Relaxed structures from a DFT study of Na on Si's site in ZrSiO4 (I41/amd)

They can include metastable forms and reference structures, such as a clean host or a free molecule. Learned potentials proposed many of the starting structures, and made any amorphous part.

A periodic cell (NaO64Si15Zr16, charge -1), relaxed in DD-RSH-CAM with forces of up to 0.12 eV/Å left:
96
Lattice="6.6226 -6.6226 5.988 6.6226 6.6226 5.988 -6.6226 -6.6226 5.988" pbc="T T T"
O -1.176 -1.608 2.68
O 1.184 -1.609 2.683
Si 0.003 -1.65 3.799
Zr 3.194 1.667 3.823
O 3.293 -2.851 4.184
O 3.325 -0.455 4.174
O 0.003 -2.886 4.814
O -0.003 -0.475 4.875
Zr 0.005 -4.969 5.284
Si 3.305 -1.647 5.261
O -4.508 -4.907 5.622
O 4.528 -4.941 5.636
O -2.102 -4.952 5.696
O 2.117 -4.958 5.694
O 4.575 1.661 5.725
O 2.145 1.671 5.797
O 2.099 -1.637 6.341
O 4.518 -1.649 6.319
Si -3.34 -4.944 6.748
Zr 6.622 -1.78 6.713
Si 3.347 -4.944 6.753
Zr -0.002 -1.612 6.756
Si 3.373 1.661 6.805
O 6.62 -3.733 6.869
Zr 6.633 4.641 6.891
O 0.004 -6.134 7.15
O 0.011 -3.719 7.171
O 6.625 0.337 7.2
O 6.625 2.713 7.231
O -3.396 -6.187 7.778
O 3.409 -6.179 7.792
O -3.331 -3.739 7.818
O 3.328 -3.731 7.811
O 3.364 0.447 7.879
O 3.398 2.879 7.873
Na 6.582 -5.527 8.018
Zr -3.284 -8.259 8.247
Zr 3.298 -8.251 8.245
Si 0.004 -4.93 8.248
Zr 3.335 -1.668 8.261
Si 6.624 1.487 8.297
O -1.209 -8.172 8.599
O 1.222 -8.164 8.599
O -1.219 -1.677 8.663
O 5.402 -1.684 8.677
O 7.836 -1.69 8.666
O 1.209 -1.629 8.703
O -1.202 -4.932 9.315
O 1.209 -4.937 9.316
O 5.42 1.59 9.362
O 7.828 1.591 9.362
O 7.927 -4.996 9.538
Si 0.006 -8.127 9.641
O 5.312 -4.966 9.554
Si -0.022 -1.688 9.714
Si 6.623 -1.667 9.725
Zr 3.422 -4.952 9.82
Zr 3.317 1.661 9.762
Zr 9.934 1.658 9.76
O 3.331 -9.47 10.159
O 3.303 -7.075 10.163
O 3.292 -2.843 10.169
O 9.961 -2.846 10.173
O 3.261 -0.439 10.213
O 9.969 -0.442 10.19
O 0.014 -9.351 10.648
O 0 -6.995 10.767
O 6.635 -2.82 10.838
O 6.628 -0.443 10.798
O 0.022 -2.783 10.876
Zr -0.003 -11.304 11.103
Zr 6.624 -4.932 11.121
Si 3.316 -8.271 11.243
Zr 0.001 -5.022 11.197
Si 3.289 -1.665 11.262
Si 9.977 -1.656 11.254
O 2.053 -4.964 11.711
O 4.482 -4.941 11.795
O 0.111 -0.087 11.942
O 2.104 -8.273 12.303
O 4.522 -8.269 12.32
O 11.184 -1.718 12.338
O 4.511 -1.647 12.314
O 8.764 -1.638 12.318
O 2.1 -1.762 12.359
Zr 6.633 -1.637 12.68
Si 3.252 -4.96 12.796
O 6.645 -3.69 13.127
O 6.612 -6.17 13.181
O 3.26 -6.179 13.864
O 3.218 -3.748 13.87
Zr 3.279 -8.294 14.241
Si 6.62 -4.905 14.171
O 7.837 -4.889 15.249
O 5.389 -4.819 15.224
O 6.339 -6.878 16.579

A periodic cell (NaO64Si15Zr16, charge -3), relaxed in DD-RSH-CAM with forces of up to 0.13 eV/Å left:
96
Lattice="6.6226 -6.6226 5.988 6.6226 6.6226 5.988 -6.6226 -6.6226 5.988" pbc="T T T"
O -1.219 -1.623 2.677
O 1.219 -1.622 2.678
Si 0 -1.647 3.728
Zr 3.235 1.654 3.848
O 3.312 -2.865 4.176
O 3.335 -0.461 4.169
O 0 -2.875 4.792
O -0.002 -0.487 4.851
Zr 0 -4.968 5.24
Si 3.312 -1.657 5.24
O -4.482 -4.97 5.63
O 4.483 -4.967 5.631
O -2.093 -4.967 5.687
O 2.094 -4.968 5.687
O 4.553 1.655 5.709
O 2.132 1.66 5.862
O 2.103 -1.656 6.304
O 4.507 -1.636 6.312
Zr 6.623 -1.731 6.63
Zr 6.623 5.044 6.633
Zr 0 -1.658 6.711
O 6.621 -6.321 6.806
Si -3.321 -4.968 6.752
Si 3.322 -4.968 6.752
O 6.628 -3.61 6.801
Si 3.38 1.656 6.821
O 0 -6.168 7.133
O 0 -3.768 7.133
O 6.623 0.448 7.175
O 6.623 2.863 7.176
O -3.343 -6.188 7.803
O 3.345 -6.187 7.803
O -3.347 -3.75 7.803
O 3.345 -3.749 7.804
O 3.392 0.435 7.877
O 3.394 2.875 7.878
Zr -3.332 -8.258 8.234
Zr 3.333 -8.258 8.234
Si 0 -4.968 8.232
Na 6.621 -4.96 8.234
Zr 3.332 -1.678 8.234
Si 6.623 1.655 8.236
O -1.22 -8.196 8.589
O 1.22 -8.197 8.591
O -1.22 -1.738 8.591
O 1.22 -1.739 8.591
O 5.404 -1.691 8.664
O 7.842 -1.689 8.664
O -1.208 -4.968 9.292
O 1.208 -4.968 9.293
O 5.423 1.654 9.335
O 7.823 1.654 9.335
Si 0 -8.21 9.647
Si 0 -1.725 9.648
O 5.267 -4.971 9.665
O 7.978 -4.98 9.664
Si 6.623 -1.667 9.715
Zr 3.387 -4.968 9.836
Zr 3.312 1.655 9.758
Zr 9.934 1.655 9.758
O 3.311 -9.487 10.164
O 3.29 -7.084 10.157
O 3.289 -2.852 10.157
O 9.954 -2.852 10.156
O 3.312 -0.449 10.163
O 9.935 -0.448 10.164
O -0.002 -9.459 10.603
O 0.001 -0.476 10.606
O 0 -7.037 10.758
O 0 -2.898 10.759
O 6.625 -2.83 10.835
O 6.622 -0.44 10.781
Zr 0.001 -11.59 11.236
Si 3.312 -8.279 11.228
Zr 0 -4.967 11.228
Zr 6.623 -4.97 11.219
Si 3.312 -1.656 11.228
Si 9.934 -1.657 11.228
O 2.07 -4.968 11.697
O 4.491 -4.968 11.852
O 2.116 -8.256 12.299
O 4.519 -8.28 12.293
O 2.116 -1.677 12.3
O 4.52 -1.658 12.292
O 8.726 -1.657 12.292
O 11.13 -1.679 12.299
Zr 6.623 -1.657 12.698
Si 3.242 -4.968 12.809
O 6.624 -6.204 13.18
O 6.623 -3.731 13.18
O 3.229 -6.188 13.866
O 3.229 -3.748 13.866
Zr 3.29 -8.3 14.222
Si 6.623 -4.967 14.222
O 5.386 -4.968 15.263
O 7.859 -4.967 15.264

A periodic cell (NaO64Si15Zr16, charge -2, net moment 1 μB), relaxed in DD-RSH-CAM:
96
Lattice="6.6226 -6.6226 5.988 6.6226 6.6226 5.988 -6.6226 -6.6226 5.988" pbc="T T T"
O -1.195 -1.627 2.658
O 1.196 -1.628 2.658
Si 0 -1.652 3.748
Zr 3.22 1.666 3.84
O 3.297 -2.855 4.172
O 3.322 -0.456 4.168
O 0 -2.878 4.799
O 0 -0.477 4.842
Si 3.307 -1.651 5.245
Zr 0.001 -4.967 5.26
O -4.497 -4.939 5.619
O 4.499 -4.94 5.62
O -2.1 -4.964 5.689
O 2.101 -4.964 5.689
O 4.566 1.658 5.713
O 2.142 1.663 5.834
O 2.1 -1.646 6.318
O 4.512 -1.643 6.309
O 6.627 -6.425 6.617
Si -3.334 -4.955 6.746
Si 3.335 -4.955 6.747
Zr 6.623 -1.768 6.674
Zr 0.001 -1.637 6.736
Zr 6.623 4.79 6.723
O 6.624 -3.68 6.84
Si 3.381 1.658 6.813
O 0.001 -6.153 7.14
O 0.001 -3.746 7.149
O 6.623 0.398 7.179
O 6.623 2.799 7.209
O -3.383 -6.184 7.789
O 3.385 -6.184 7.79
O -3.332 -3.741 7.804
O 3.332 -3.741 7.803
O 3.383 0.441 7.876
O 3.402 2.877 7.874
Zr -3.318 -8.255 8.236
Zr 3.319 -8.254 8.236
Na 6.62 -5.215 8.175
Si 0 -4.951 8.238
Zr 3.331 -1.675 8.243
Si 6.623 1.573 8.262
O -1.218 -8.191 8.594
O 1.219 -8.19 8.594
O -1.213 -1.694 8.636
O 1.214 -1.694 8.636
O 5.405 -1.688 8.665
O 7.841 -1.688 8.664
O -1.207 -4.961 9.302
O 1.207 -4.961 9.302
O 5.422 1.623 9.345
O 7.825 1.623 9.345
Si 0 -8.185 9.643
O 5.286 -4.932 9.622
O 7.959 -4.935 9.62
Si 0 -1.669 9.698
Si 6.623 -1.667 9.717
Zr 3.402 -4.956 9.828
Zr 3.316 1.658 9.758
Zr 9.93 1.658 9.758
O 3.327 -9.477 10.159
O 3.301 -7.078 10.156
O 3.287 -2.846 10.159
O 9.959 -2.847 10.159
O 3.293 -0.442 10.177
O 9.953 -0.442 10.177
O 0 -9.423 10.625
O 0 -0.381 10.645
O 0 -7.031 10.762
O 0.001 -2.859 10.805
O 6.624 -2.816 10.845
O 6.623 -0.438 10.785
Zr 0.001 -11.452 11.146
Si 3.317 -8.274 11.234
Zr 0 -5.011 11.203
Zr 6.623 -4.942 11.183
Si 3.296 -1.655 11.236
Si 9.95 -1.655 11.236
O 2.058 -4.965 11.701
O 4.481 -4.961 11.823
O 2.111 -8.265 12.296
O 4.523 -8.269 12.307
O 2.092 -1.713 12.305
O 11.155 -1.712 12.305
O 4.503 -1.646 12.304
O 8.743 -1.646 12.304
Zr 6.623 -1.642 12.686
Si 3.242 -4.965 12.802
O 6.623 -3.714 13.147
O 6.623 -6.184 13.17
O 3.239 -6.182 13.865
O 3.221 -3.746 13.862
Zr 3.293 -8.297 14.231
Si 6.623 -4.939 14.191
O 5.395 -4.912 15.247
O 7.851 -4.912 15.247

A periodic cell (NaO64Si15Zr16, charge +1, net moment 2 μB), relaxed in HSE06 with forces of up to 0.48 eV/Å left:
96
Lattice="6.6226 -6.6226 5.988 6.6226 6.6226 5.988 -6.6226 -6.6226 5.988" pbc="T T T"
O -1.227 -1.653 2.67
O 1.191 -1.625 2.676
Si -0.022 -1.636 3.761
Zr 3.276 1.604 3.875
O 3.308 -2.903 4.175
O 3.303 -0.48 4.18
O -0.001 -2.872 4.824
O -0.09 -0.453 4.868
Zr 0.007 -4.962 5.263
Si 3.275 -1.683 5.252
O 4.472 -5.09 5.59
O -2.115 -4.977 5.682
O 2.07 -4.954 5.696
O 4.584 1.643 5.732
O -4.586 -4.968 5.761
O 2.173 1.657 5.871
O 2.066 -1.687 6.339
O 4.478 -1.565 6.323
Si 3.319 -4.986 6.729
O 6.211 -3.562 6.725
Zr -0.027 -1.663 6.749
Zr 6.556 -1.496 6.702
Si -3.309 -5.001 6.776
Zr 6.603 4.907 6.765
Si 3.422 1.653 6.859
O 6.445 -6.119 7.144
O -0.028 -6.182 7.164
O -0.04 -3.749 7.169
O 6.631 0.497 7.181
O 6.622 2.89 7.189
O -3.308 -6.213 7.842
O 3.29 -6.176 7.846
O -3.35 -3.771 7.848
O 3.387 -3.782 7.834
O 3.394 0.437 7.917
O 3.413 2.881 7.903
Na 7.701 -3.947 8.067
Zr -3.323 -8.288 8.241
O 5.92 -5.508 8.167
Si -0.059 -4.967 8.235
Zr 3.303 -8.286 8.254
Zr 3.293 -1.653 8.252
Si 6.63 1.689 8.276
O -1.226 -8.254 8.639
O 1.212 -8.227 8.641
O 7.8 -1.736 8.63
O 5.387 -1.635 8.647
O 1.208 -1.662 8.68
O -1.221 -1.638 8.686
O -1.227 -4.964 9.343
O 1.179 -4.95 9.308
O 7.861 1.665 9.319
O 5.429 1.666 9.36
Si -0.008 -8.23 9.702
O 7.924 -5.131 9.669
Zr 3.157 -4.977 9.715
Si 6.592 -1.673 9.733
Zr 9.936 1.641 9.704
Si -0.001 -1.644 9.759
Zr 3.32 1.654 9.797
O 3.291 -2.886 10.146
O 9.879 -0.457 10.126
O 3.278 -9.493 10.186
O 3.291 -7.06 10.164
O 9.925 -2.883 10.174
O 3.281 -0.449 10.19
O 0.028 -9.48 10.728
O -0.015 -7.026 10.797
O -0.008 -2.872 10.826
O 6.563 -2.927 10.758
O 6.636 -0.461 10.809
O 0.009 -0.446 10.862
Zr -0.048 -11.571 11.143
Zr -0.009 -4.932 11.235
Si 3.289 -1.678 11.243
Si 9.915 -1.66 11.233
Si 3.278 -8.276 11.252
Zr 6.813 -5.005 11.297
O 4.552 -4.975 11.478
O 2.105 -4.964 11.641
O 2.056 -8.272 12.323
O 4.495 -8.303 12.332
O 2.075 -1.677 12.325
O 4.516 -1.671 12.302
O 8.704 -1.673 12.315
O 11.136 -1.639 12.308
Si 3.393 -4.969 12.655
Zr 6.603 -1.657 12.719
O 6.656 -6.195 13.178
O 6.655 -3.736 13.169
O 3.369 -6.184 13.748
O 3.374 -3.763 13.753
Zr 3.33 -8.267 14.233
Si 6.658 -4.962 14.225
O 5.422 -4.974 15.278
O 7.864 -4.969 15.309

A periodic cell (NaO64Si15Zr16, charge -1), relaxed in HSE06 with forces of up to 0.24 eV/Å left:
96
Lattice="6.6226 -6.6226 5.988 6.6226 6.6226 5.988 -6.6226 -6.6226 5.988" pbc="T T T"
O -1.22 -1.62 2.678
O 1.229 -1.625 2.692
Si -0.001 -1.646 3.738
Zr 3.205 1.637 3.823
O 3.365 -2.884 4.225
O 3.336 -0.464 4.179
O -0.007 -2.881 4.808
O -0.02 -0.486 4.851
Zr -0.004 -4.967 5.28
Si 3.334 -1.647 5.273
O -4.536 -4.995 5.637
O 4.515 -5.033 5.622
O -2.109 -4.975 5.694
O 2.094 -4.984 5.697
O 4.569 1.653 5.719
O 2.12 1.629 5.803
O 6.501 -3.231 5.975
O 2.103 -1.664 6.325
O 4.529 -1.545 6.371
Si 3.34 -4.991 6.748
Zr -0.011 -1.679 6.688
Zr 6.623 5.105 6.724
Si -3.347 -4.991 6.753
Si 3.363 1.649 6.803
O 6.625 -6.185 6.896
Zr 6.609 -1.33 6.898
O -0.013 -6.222 7.171
O -0.003 -3.793 7.152
O 6.622 0.601 7.229
O 6.622 2.989 7.195
O -3.319 -6.211 7.812
O 3.327 -6.202 7.82
O -3.415 -3.751 7.795
O 3.396 -3.739 7.777
O 3.401 0.429 7.878
O 3.354 2.875 7.872
Na 6.685 -4.342 8.01
Zr 3.287 -1.675 8.247
Zr -3.334 -8.269 8.263
Zr 3.343 -8.263 8.252
Si -0.003 -5.005 8.251
Si 6.621 1.835 8.296
O -1.232 -1.771 8.602
O 1.214 -1.758 8.601
O -1.216 -8.312 8.704
O 1.225 -8.258 8.666
O 5.429 -1.714 8.672
O 7.803 -1.718 8.668
O -1.217 -4.994 9.317
O 1.212 -5.001 9.317
O 5.409 1.721 9.36
O 7.835 1.723 9.359
O 7.933 -4.995 9.533
O 5.325 -4.937 9.511
Si -0.008 -1.807 9.645
Si 0.021 -8.243 9.719
Zr 3.431 -4.98 9.796
Si 6.618 -1.667 9.79
Zr 9.928 1.649 9.765
Zr 3.312 1.653 9.759
O 3.276 -9.5 10.187
O 3.284 -7.082 10.172
O 3.293 -2.864 10.161
O 9.94 -2.868 10.163
O 3.332 -0.454 10.17
O 9.911 -0.459 10.155
O 0.307 -9.68 10.599
O -0.018 -0.576 10.658
O 0.002 -2.94 10.775
O 6.618 -0.42 10.8
O -0.027 -7.139 10.879
O 6.629 -2.853 10.863
Zr 0 -11.87 11.117
Zr 6.622 -5.007 11.116
Zr -0.002 -4.917 11.202
Si 3.318 -1.666 11.249
Si 9.927 -1.664 11.243
Si 3.267 -8.279 11.253
O 2.048 -4.973 11.707
O 4.498 -4.984 11.777
O 4.486 -8.3 12.322
O 2.05 -8.216 12.336
O 2.098 -1.659 12.309
O 4.532 -1.679 12.331
O 8.716 -1.665 12.323
O 11.147 -1.659 12.302
Zr 6.626 -1.7 12.74
Si 3.259 -4.974 12.785
O 6.596 -6.255 13.13
O 6.636 -3.756 13.187
O 3.23 -6.198 13.857
O 3.266 -3.753 13.862
Zr 3.316 -8.306 14.236
Si 6.625 -5.03 14.173
O 7.864 -5.121 15.226
O 5.399 -5.041 15.251

A periodic cell (NaO64Si15Zr16, charge -2, net moment 1 μB), relaxed in DD-RSH-CAM with forces of up to 0.14 eV/Å left:
96
Lattice="6.6226 -6.6226 5.988 6.6226 6.6226 5.988 -6.6226 -6.6226 5.988" pbc="T T T"
O -1.197 -1.636 2.656
O 1.199 -1.636 2.656
Si 0.001 -1.66 3.742
Zr 3.226 1.657 3.842
O 3.303 -2.863 4.17
O 3.324 -0.464 4.164
O 0.001 -2.887 4.795
O 0.001 -0.49 4.844
Si 3.306 -1.658 5.242
Zr 0.001 -4.972 5.252
O -4.5 -4.951 5.617
O 4.502 -4.952 5.616
O -2.1 -4.968 5.686
O 2.102 -4.968 5.686
O 4.569 1.653 5.711
O 2.147 1.657 5.83
O 2.102 -1.657 6.318
O 4.513 -1.641 6.304
O 6.624 -6.407 6.671
Si -3.335 -4.963 6.743
Si 3.337 -4.963 6.743
Zr 6.624 -1.749 6.66
Zr 0.001 -1.646 6.729
Zr 6.623 4.794 6.705
O 6.623 -3.656 6.811
Si 3.384 1.652 6.811
O 0.001 -6.159 7.132
O 0.001 -3.752 7.147
O 6.624 0.405 7.173
O 6.623 2.808 7.207
O -3.379 -6.191 7.785
O 3.38 -6.191 7.785
O -3.34 -3.748 7.799
O 3.342 -3.748 7.799
O 3.385 0.436 7.874
O 3.4 2.871 7.873
Zr -3.322 -8.258 8.231
Zr 3.324 -8.258 8.231
Na 6.625 -5.119 8.172
Si 0.001 -4.96 8.233
Zr 3.332 -1.681 8.24
Si 6.624 1.58 8.258
O -1.218 -8.196 8.585
O 1.22 -8.196 8.585
O -1.212 -1.691 8.636
O 1.213 -1.69 8.636
O 5.406 -1.691 8.659
O 7.841 -1.691 8.66
O -1.206 -4.97 9.297
O 1.208 -4.97 9.297
O 5.421 1.62 9.341
O 7.826 1.62 9.341
Si 0.001 -8.19 9.633
O 5.281 -4.961 9.627
O 7.966 -4.959 9.628
Si 0.001 -1.673 9.701
Si 6.623 -1.673 9.713
Zr 3.399 -4.965 9.83
Zr 3.32 1.65 9.757
Zr 9.927 1.65 9.756
O 3.322 -9.485 10.158
O 3.301 -7.086 10.152
O 3.288 -2.854 10.155
O 9.96 -2.854 10.155
O 3.296 -0.448 10.173
O 9.951 -0.449 10.173
O 0 -9.433 10.609
O 0 -0.418 10.696
O 0.001 -7.04 10.757
O 0.001 -2.879 10.796
O 6.623 -2.827 10.836
O 6.624 -0.445 10.782
Zr 0.001 -11.462 11.144
Si 3.318 -8.281 11.23
Zr 0.001 -5.014 11.197
Zr 6.623 -4.958 11.186
Si 3.297 -1.662 11.231
Si 9.95 -1.661 11.231
O 2.055 -4.969 11.699
O 4.477 -4.966 11.818
O 2.111 -8.264 12.291
O 4.522 -8.279 12.306
O 2.091 -1.716 12.299
O 4.503 -1.655 12.299
O 8.744 -1.656 12.299
O 11.156 -1.715 12.3
Zr 6.623 -1.648 12.676
Si 3.24 -4.97 12.8
O 6.624 -3.721 13.146
O 6.624 -6.191 13.16
O 3.239 -6.187 13.862
O 3.224 -3.752 13.861
Zr 3.293 -8.304 14.228
Si 6.624 -4.95 14.186
O 5.399 -4.931 15.246
O 7.848 -4.931 15.246

A periodic cell (NaO64Si15Zr16, atomic moments summing to 0.9 μB), relaxed in r2SCAN with forces of up to 0.45 eV/Å left:
96
Lattice="6.6226 -6.6226 5.988 6.6226 6.6226 5.988 -6.6226 -6.6226 5.988" pbc="T T T"
O -1.236 -1.725 2.678
O 1.193 -1.608 2.69
Si -0.032 -1.641 3.766
Zr 3.299 1.593 3.873
O 3.281 -2.905 4.16
O 3.329 -0.484 4.18
O 0.009 -2.882 4.822
O -0.124 -0.469 4.887
Zr -0.002 -4.959 5.24
Si 3.259 -1.691 5.244
O 4.455 -5.058 5.6
O -2.112 -4.959 5.692
O 2.057 -4.954 5.689
O 4.582 1.647 5.722
O -4.588 -4.969 5.77
O 2.169 1.676 5.876
O 2.045 -1.675 6.325
O 4.459 -1.604 6.312
Zr 6.543 -1.654 6.615
Si 3.302 -4.977 6.726
Si -3.314 -4.994 6.779
O 6.271 -3.579 6.827
Zr -0.035 -1.65 6.775
Zr 6.6 4.92 6.765
Si 3.424 1.657 6.852
O -0.028 -6.168 7.144
O -0.031 -3.731 7.179
O 6.625 0.451 7.162
O 6.633 2.873 7.184
O 6.379 -6.155 7.251
O -3.302 -6.213 7.836
O 3.29 -6.179 7.828
O 3.35 -3.774 7.828
O -3.367 -3.769 7.856
O 3.39 0.433 7.9
O 3.419 2.884 7.894
Zr -3.32 -8.286 8.228
Zr 3.305 -8.291 8.24
Si -0.047 -4.96 8.229
Na 7.666 -3.956 8.188
Zr 3.298 -1.645 8.25
Si 6.627 1.642 8.251
O 5.877 -5.715 8.394
O -1.232 -8.203 8.595
O 1.224 -8.159 8.594
O 7.811 -1.737 8.634
O -1.232 -1.613 8.708
O 1.206 -1.624 8.701
O 5.358 -1.62 8.662
O -1.226 -4.958 9.327
O 1.193 -4.954 9.298
O 5.42 1.646 9.342
O 7.863 1.643 9.299
Si -0.002 -8.179 9.644
O 7.942 -5.236 9.685
Zr 3.178 -4.978 9.697
Si 6.585 -1.67 9.708
Zr 9.945 1.636 9.692
Si -0.007 -1.595 9.787
Zr 3.301 1.652 9.796
O 3.283 -2.893 10.146
O 9.88 -0.454 10.129
O 3.269 -9.495 10.179
O 3.321 -7.055 10.158
O 9.924 -2.894 10.17
O 3.268 -0.441 10.197
O 0.032 -9.432 10.623
O 6.573 -2.946 10.723
O -0.018 -6.996 10.755
O -0.006 -2.858 10.822
O 6.638 -0.463 10.795
O -0.004 -0.406 10.905
Si 3.289 -8.276 11.242
Zr 0.008 -4.944 11.248
Si 3.281 -1.679 11.235
Si 9.917 -1.665 11.221
Zr -0.075 -11.438 11.264
Zr 6.81 -5.018 11.301
O 4.571 -4.971 11.474
O 2.119 -4.966 11.633
O 2.067 -8.268 12.303
O 4.502 -8.321 12.327
O 2.072 -1.681 12.326
O 4.521 -1.675 12.273
O 8.7 -1.683 12.289
O 11.132 -1.646 12.304
Si 3.402 -4.967 12.646
Zr 6.603 -1.655 12.689
O 6.642 -6.177 13.199
O 6.648 -3.719 13.179
O 3.385 -6.187 13.731
O 3.382 -3.755 13.735
Zr 3.314 -8.265 14.223
Si 6.651 -4.938 14.256
O 5.406 -4.946 15.293
O 7.878 -4.947 15.31

A periodic cell (NaO64Si15Zr16, charge +1, net moment 2 μB), relaxed in DD-RSH-CAM with forces of up to 0.22 eV/Å left:
96
Lattice="6.6226 -6.6226 5.988 6.6226 6.6226 5.988 -6.6226 -6.6226 5.988" pbc="T T T"
O -1.221 -1.67 2.669
O 1.184 -1.623 2.673
Si -0.022 -1.633 3.756
Zr 3.274 1.604 3.881
O 3.301 -2.89 4.172
O 3.312 -0.481 4.187
O 0.002 -2.859 4.825
O -0.083 -0.457 4.865
Zr 0.006 -4.959 5.261
Si 3.282 -1.681 5.252
O 4.469 -5.057 5.597
O -4.576 -4.975 5.738
O -2.127 -4.971 5.689
O 2.076 -4.959 5.701
O 4.576 1.645 5.737
O 2.184 1.656 5.884
O 2.08 -1.68 6.337
O 4.481 -1.584 6.324
Si 3.319 -4.984 6.734
O 6.267 -3.556 6.705
Zr -0.024 -1.664 6.741
Zr 6.558 -1.474 6.697
Si -3.324 -4.997 6.775
Zr 6.604 4.903 6.753
Si 3.424 1.655 6.867
O 6.468 -6.149 7.091
O -0.033 -6.171 7.162
O -0.04 -3.757 7.169
O 6.623 0.507 7.19
O 6.623 2.883 7.185
O -3.317 -6.203 7.839
O 3.307 -6.168 7.849
O -3.383 -3.771 7.838
O 3.377 -3.788 7.839
O 3.403 0.443 7.92
O 3.412 2.872 7.912
Na 7.676 -3.916 8.115
Zr -3.323 -8.282 8.238
O 5.982 -5.625 8.163
Si -0.065 -4.967 8.234
Zr 3.304 -8.287 8.254
Zr 3.295 -1.651 8.256
Si 6.631 1.697 8.28
O -1.219 -8.254 8.64
O 1.204 -8.224 8.643
O 7.79 -1.721 8.633
O 5.397 -1.644 8.648
O 1.201 -1.67 8.673
O -1.215 -1.649 8.676
O -1.225 -4.959 9.342
O 1.164 -4.954 9.309
O 7.855 1.667 9.32
O 5.439 1.671 9.364
Si -0.008 -8.242 9.703
O 7.933 -5.116 9.691
Zr 3.136 -4.976 9.725
Si -0.003 -1.652 9.746
Si 6.592 -1.666 9.737
Zr 9.931 1.647 9.709
Zr 3.324 1.656 9.802
O 3.283 -2.879 10.149
O 9.893 -0.46 10.131
O 3.274 -9.482 10.189
O 3.288 -7.065 10.162
O 9.921 -2.873 10.173
O 3.285 -0.458 10.189
O 0.021 -9.475 10.736
O -0.02 -7.034 10.794
O -0.007 -2.87 10.817
O 6.573 -2.918 10.757
O 0.004 -0.458 10.838
O 6.628 -0.465 10.814
Zr -0.047 -11.591 11.131
Zr -0.02 -4.932 11.235
Si 3.29 -1.677 11.244
Si 9.915 -1.659 11.232
Si 3.275 -8.271 11.251
Zr 6.824 -5.002 11.311
O 4.532 -4.974 11.488
O 2.099 -4.965 11.644
O 2.06 -8.253 12.319
O 4.485 -8.297 12.33
O 2.081 -1.68 12.322
O 4.509 -1.672 12.302
O 8.713 -1.667 12.315
O 11.129 -1.649 12.307
Si 3.38 -4.966 12.661
Zr 6.604 -1.655 12.722
O 6.656 -6.188 13.176
O 6.656 -3.744 13.169
O 3.361 -6.173 13.752
O 3.365 -3.769 13.756
Zr 3.331 -8.263 14.232
Si 6.655 -4.962 14.221
O 5.428 -4.977 15.276
O 7.852 -4.974 15.305

A periodic cell (NaO64Si15Zr16, charge -1), relaxed in DD-RSH-CAM with forces of up to 0.20 eV/Å left:
96
Lattice="6.6226 -6.6226 5.988 6.6226 6.6226 5.988 -6.6226 -6.6226 5.988" pbc="T T T"
O -1.213 -1.62 2.679
O 1.221 -1.627 2.689
Si 0 -1.646 3.737
Zr 3.205 1.641 3.834
O 3.364 -2.873 4.224
O 3.33 -0.467 4.181
O -0.006 -2.871 4.81
O -0.01 -0.489 4.846
Zr -0.005 -4.966 5.279
Si 3.335 -1.646 5.273
O -4.528 -4.994 5.637
O 4.51 -5.028 5.624
O -2.116 -4.978 5.694
O 2.102 -4.983 5.696
O 4.571 1.653 5.725
O 2.14 1.628 5.808
O 6.514 -3.221 5.956
O 2.113 -1.664 6.327
O 4.523 -1.549 6.37
Si 3.339 -4.991 6.748
Zr -0.009 -1.677 6.683
Zr 6.623 5.088 6.717
Si -3.347 -4.989 6.752
Si 3.372 1.649 6.809
O 6.627 -6.208 6.86
Zr 6.613 -1.329 6.894
O -0.005 -3.801 7.149
O -0.011 -6.214 7.169
O 6.621 0.599 7.229
O 6.621 2.974 7.198
O -3.331 -6.202 7.813
O 3.332 -6.194 7.819
O -3.407 -3.755 7.792
O 3.397 -3.748 7.779
O 3.402 0.436 7.883
O 3.359 2.868 7.876
Na 6.656 -4.417 8.022
Si -0.004 -5.004 8.248
Zr 3.29 -1.678 8.247
Zr -3.334 -8.266 8.264
Zr 3.343 -8.261 8.253
Si 6.621 1.824 8.296
O -1.223 -1.768 8.596
O 1.211 -1.761 8.596
O -1.207 -8.304 8.7
O 1.218 -8.257 8.66
O 5.44 -1.705 8.669
O 7.798 -1.704 8.668
O -1.208 -4.994 9.317
O 1.2 -4.999 9.316
O 5.416 1.72 9.36
O 7.827 1.721 9.359
O 5.314 -4.942 9.547
O 7.936 -4.965 9.56
Si -0.006 -1.807 9.638
Si 0.023 -8.246 9.714
Zr 3.423 -4.979 9.813
Si 6.62 -1.661 9.787
Zr 3.315 1.655 9.762
Zr 9.925 1.652 9.768
O 3.276 -9.492 10.19
O 3.284 -7.088 10.173
O 3.296 -2.856 10.163
O 9.945 -2.858 10.163
O 3.325 -0.46 10.17
O 9.919 -0.464 10.157
O 0.279 -9.678 10.591
O -0.013 -0.584 10.647
O 0 -2.937 10.766
O 6.619 -0.424 10.8
O -0.021 -7.153 10.877
O 6.624 -2.837 10.861
Zr 0.003 -11.873 11.104
Zr 6.62 -4.999 11.127
Zr -0.002 -4.911 11.196
Si 3.318 -1.664 11.249
Si 9.928 -1.662 11.243
Si 3.269 -8.278 11.254
O 2.046 -4.972 11.715
O 4.478 -4.983 11.787
O 4.481 -8.294 12.32
O 2.061 -8.215 12.338
O 2.105 -1.661 12.307
O 4.522 -1.672 12.332
O 8.724 -1.665 12.321
O 11.141 -1.659 12.302
Zr 6.626 -1.697 12.736
Si 3.249 -4.972 12.793
O 6.601 -6.249 13.13
O 6.634 -3.761 13.185
O 3.228 -6.19 13.864
O 3.261 -3.758 13.869
Zr 3.319 -8.307 14.233
Si 6.626 -5.029 14.17
O 7.856 -5.116 15.224
O 5.407 -5.047 15.247
